First-principles data

crystal  symmetry  case  theory  result  observed
hexagonal BaO<sub>2</sub>  P6<sub>3</sub>/mmc  -  DFT-r2SCAN  volume 19.5 A^3/atom  BaO2 (I4/mmm): volume 16.52 Å³/atom (diffraction)
hexagonal Ba<sub>5</sub>(BO<sub>3</sub>)<sub>2</sub>Te<sub>2</sub>  P-6m2  -  DFT-PBE  mass per unit volume 4.24 g/cm^3; E<sub>hull</sub> (compound itself excluded from the hull) 111 meV/atom; cohesive energy 5.46 eV per atom  -
cubic MnCuGe  F-43m  -  DFT-r2SCAN  net magnetization 1.33 μB/atom  -
monoclinic (H<sub>3</sub>O)<sub>2</sub>Ca(SO<sub>4</sub>)<sub>2</sub>  C2  -  r2SCAN+rVV10  mass per unit volume 2.06 g/cm^3; cohesive energy 4.18 eV per atom  -
monoclinic BiScSe<sub>3</sub>  P2<sub>1</sub>/m  spin polarization neglected  r2SCAN+rVV10  volume 26.8 A^3/atom  -
Ni2HfO4  I41/a  -  DFT-r2SCAN  net magnetization 0.00 μB/atom  -
Nb7Re3Ru2Ge6  P1  -  DFT-r2SCAN  mass per unit volume 10.79 g/cm^3; cohesive energy 6.16 eV per atom; density of states at the Fermi level 0.31 per eV per atom  -
LiAs5O12  P21/m  -  DFT-HSE06  ΔE<sub>f</sub> -1.24 eV per atom  -